Computed values

Sc9In3O2 (space group P-3m1)
functional: r2SCAN
mean atomic volume: 19 A^3/atom

orthorhombic ruthenium diboride
functional: r2SCAN
mean atomic volume: 9 A^3/atom
experiment: volume = 8.97 Å³/atom (diffraction)

CaNi2Al (space group P6_3/mmc)
functional: r2SCAN
mean atomic volume: 18 A^3/atom

Ba3V2O7 (space group I4/mmm)
functional: r2SCAN
mean atomic volume: 14 A^3/atom